DFT results

AsNbP2Ta2 in Amm2, -3% uniaxial deformation along [001], cell otherwise fixed; PBEsol; calculated band gap Eg: 0.00 eV
OZn in P6_3/m; evGW0@PBEsol; calculated band gap Eg: 2.97 eV [measured: OZn (hexagonal): band gap 3.3 eV (298 K, direct, approximate)]
Ge2H6Ni in P-3m1; HSEsol; calculated band gap Eg: 0.00 eV
Ag2HgI4 in I-42m; HSE06; calculated band gap Eg: 2.35 eV [measured: Ag2HgI4 (I-4): band gap 2.45 eV (nanostructure, diffuse reflectance)]
As2BeK4 in R-3m; HSE06; calculated band gap Eg: 1.55 eV
rhombohedral Al4C3 in R-3m, -1.2% uniaxial strain along [11-20]; PBEsol+D3; calculated band gap Eg: 1.10 eV [measured: unstrained Al4C3 (R-3m): band gap 3.0 eV (approximate value)]
Sr3SiO5 in P-43m; AM05; calculated band gap Eg: 3.20 eV
Ag2CaIn in Fm-3m; rSCAN; calculated band gap Eg: 0.00 eV
kesterite Ag2S4SiZn, [110] axis strained uniaxially by +0.8%; HISS; calculated band gap Eg: 3.42 eV [measured: unstrained Ag2S4SiZn (Pc): optical gap 3.28 eV (at an unstated temperature, by diffuse reflectance spectroscopy)]
Rb2CaCl2I2 in I4/mmm, +2% biaxial strain in the (001) plane, other dimensions held; PBEsol; calculated band gap Eg: 4.01 eV
Ca2SnSe2S2 in Pbam; HSE06; calculated band gap Eg: 1.25 eV
CS2 in R-3c, at 8 GPa; HSE06+D3(BJ); calculated band gap Eg: 2.26 eV
KNaS in P63/mmc; HSE03; calculated band gap Eg: 3.07 eV
Ba2Mg2OP2 in I4/mmm; DD-r2SCANH; calculated band gap Eg: 1.29 eV
Sr3Bi2Se6 in R-3m, -1.5% uniaxial strain along [1-100]; r2SCAN+D3(BJ); calculated band gap Eg: 1.04 eV
C3VZr2 in P4/mmm, at the lattice parameters of Ta2VC3; HSE06; calculated band gap Eg: 0.00 eV
AsGaIn3P3 in R3m; LDA (remark: doubtful: the gap is so narrow that the bands may be crossed or inverted); calculated band gap Eg: 0.03 eV
AgGaS2 in Cc, on the lattice of AuGaS2; TPSSh; calculated band gap Eg: 1.97 eV [measured: unstrained AgGaS2 (I-42d): band gap 2.56 eV]
Hf2ZrS2Se4 in C2/m; r2SCAN+D3(BJ); calculated band gap Eg: 0.88 eV
PS2Ti2 in C2/m; BEEF-vdW; calculated band gap Eg: 0.00 eV
rock-salt CaO in Fm-3m, -0.8% uniaxial strain along [110]; TPSSh; calculated band gap Eg: 4.67 eV [measured: unstrained CaO (rock-salt, Fm-3m): band gap 7.09 eV]
GaIrMgTi in F-43m, [111] axis strained uniaxially by -1%; r2SCAN; calculated band gap Eg: 1.23 eV
Na2MgSiS4 in I-42m; DD-r2SCANH; calculated band gap Eg: 5.29 eV
Ge4Lu2Mn3Ni in C222; HSE06; calculated band gap Eg: 0.00 eV
Ga2Se2Te in I4_1md, +4.5% equibiaxial strain in (100), other strain components zero; r2SCAN+D3(BJ); calculated band gap Eg: 1.73 eV
GaInS2 in R3m, at the lattice parameters of ScInS2; B3PW91 (remark: doubtful: a control may not isolate what it is meant to, or may not be quite as described); calculated band gap Eg: 0.98 eV
RuTi3Zn2 in P4/mmm; r2SCAN-L; calculated band gap Eg: 0.00 eV
Sc4SiGeS2 in I-4m2; rev-vdW-DF2; calculated band gap Eg: 0.00 eV
tetragonal S2Si in I-42d; HSE06; calculated band gap Eg: 4.21 eV
N3V2Zr in R32; r2SCAN; calculated band gap Eg: 0.00 eV
CsAcO2 in P63/mmc; LDA; calculated band gap Eg: 2.70 eV
AuGe2LaMg in I-4m2; r2SCAN; calculated band gap Eg: 0.00 eV